Simulation summary

| crystal | space group | system | method | V/N [Å3/atom] | measured |
|---|---|---|---|---|---|
| ZnIn2SnO6 | P-6m2 | at 3 GPa | PBEsol | 12.5 | - |
| tetragonal Fe6PtPd | No. 123 | - | PBEsol | 12.4 | - |
| cubic Bi2Os2O7 | No. 227 | -0.75% isotropic strain within the (001) plane | SevenNet-l3i5 (machine-learned potential) | 12.9 | - |
| Ta2O5 | Cmmm | +1.5% biaxial strain in the (001) plane | PET-OMAD-S (machine-learned potential) | 14.2 | unstrained Ta2O5 (Pmmm): volume 12.73 Å³/atom (diffraction) |